Simulation summary

Within r2SCAN, KC4O3N2H4Br (P21/c, No. 14) is found to have a shear modulus μ of 7 GPa and a Young's modulus E of 19 GPa.
Within r2SCAN, TiO2 (P3221, No. 154) is found to have a shear modulus μ of 11 GPa and a Young's modulus E of 21 GPa. In the lab, TiO2 (rutile, P42/mnm) shows a shear modulus of 113.1 GPa. In the lab, TiO2 (tetragonal) shows a Young's modulus of 280 GPa.
Zn2SnSiN4 (Pmn21, No. 31) was studied in r2SCAN+rVV10, where its shear modulus μ equals 92 GPa and its Young's modulus E equals 236 GPa.
Within r2SCAN+rVV10, TiZn2In (P4/mmm, No. 123) is found to have a shear modulus μ of 67 GPa and a Young's modulus E of 168 GPa.
Ti2CN (R-3m, No. 166) was studied in PBEsol, where its shear modulus μ equals 208 GPa and its Young's modulus E equals 502 GPa. Experiment gives Ti2CN (alloy, Fm-3m) a Young's modulus of 430 GPa (sound velocity).
Within r2SCAN+U, infinite-layer CaCuO2 is found to have a shear modulus μ of 74 GPa and a Young's modulus E of 189 GPa.
Within r2SCAN+rVV10, CsAgTe (Pmma, No. 51) is found to have a shear modulus μ of 8 GPa and a Young's modulus E of 20 GPa.
CsSb2O4(PO4) (C2/m, No. 12) was studied in r2SCAN+rVV10, where its shear modulus μ equals 49 GPa and its Young's modulus E equals 123 GPa.
Within r2SCAN, Zn16RhSi15O48 (P1, No. 1) is found to have a shear modulus μ of 49 GPa and a Young's modulus E of 122 GPa.
SrSiTeO6 (P312, No. 149) was studied in r2SCAN, where its shear modulus μ equals 63 GPa and its Young's modulus E equals 162 GPa.
Within r2SCAN, Lu2Ni2Hg (Cmmm, No. 65) is found to have a shear modulus μ of 37 GPa and a Young's modulus E of 98 GPa.
Ba3Au3Zn2 (Cmcm) was studied in PBEsol, where its shear modulus μ equals 13 GPa and its Young's modulus E equals 34 GPa.
Within r2SCAN+rVV10, Mg2TiN2 (P-3m1, No. 164) is found to have a shear modulus μ of 73 GPa and a Young's modulus E of 185 GPa.
Within r2SCAN+rVV10, LiAgGa2Te4 (I-4, No. 82) is found to have a shear modulus μ of 16 GPa and a Young's modulus E of 42 GPa.
Within r2SCAN, hR24-WB3 (R-3m) is found to have a shear modulus μ of 254 GPa and a Young's modulus E of 594 GPa.
Within r2SCAN, SrCd2 (Imma, No. 74) is found to have a shear modulus μ of 15 GPa and a Young's modulus E of 40 GPa.
InRu2O6 (P-3m1, No. 164) was studied in r2SCAN, where its shear modulus μ equals 72 GPa and its Young's modulus E equals 185 GPa.
Within r2SCAN, NdOs2GeC (Cmcm, No. 63) is found to have a shear modulus μ of 84 GPa and a Young's modulus E of 220 GPa.
Y7ScPd40Sn8 (I4/mmm, No. 139) was studied in r2SCAN, where its shear modulus μ equals 49 GPa and its Young's modulus E equals 131 GPa.
ZnInON (Pca21, No. 29) was studied in r2SCAN, where its shear modulus μ equals 47 GPa and its Young's modulus E equals 127 GPa.
double perovskite Nd2MgTiO6 was studied in r2SCAN, where its shear modulus μ equals 92 GPa and its Young's modulus E equals 234 GPa.
orthorhombic Lu2W3O12 was studied in r2SCAN, where its shear modulus μ equals 20 GPa and its Young's modulus E equals 50 GPa.
ZnV2O6 (P-1, No. 2) was studied in r2SCAN+U, where its shear modulus μ equals 51 GPa and its Young's modulus E equals 129 GPa.
Within r2SCAN+rVV10, Cu2ZnGeTe3Se (Cm, No. 8) is found to have a shear modulus μ of 27 GPa and a Young's modulus E of 71 GPa.
Mn4FeGe (Cm) was studied in r2SCAN, where its shear modulus μ equals 49 GPa and its Young's modulus E equals 125 GPa.
Mg2CdZnS4 (I-42m, No. 121) was studied in r2SCAN, where its shear modulus μ equals 23 GPa and its Young's modulus E equals 61 GPa.
Within r2SCAN, Sc5GaS4 (I4/m, No. 87) is found to have a shear modulus μ of 64 GPa and a Young's modulus E of 156 GPa.
Within r2SCAN, wolframite-type GaTaO4 (P2/c) is found to have a shear modulus μ of 95 GPa and a Young's modulus E of 250 GPa.
Within r2SCAN+rVV10, Eu2HgTl (Fm-3m) is found to have a shear modulus μ of 21 GPa and a Young's modulus E of 55 GPa.
Ba5In4Te4S7 (Imm2, No. 44) was studied in r2SCAN, where its shear modulus μ equals 16 GPa and its Young's modulus E equals 42 GPa.
Within r2SCAN+rVV10, CuCrAs2S6 (C2) is found to have a shear modulus μ of 18 GPa and a Young's modulus E of 45 GPa.
Within r2SCAN, PbSnTe2 (P4/mmm, No. 123) is found to have a shear modulus μ of 28 GPa and a Young's modulus E of 69 GPa.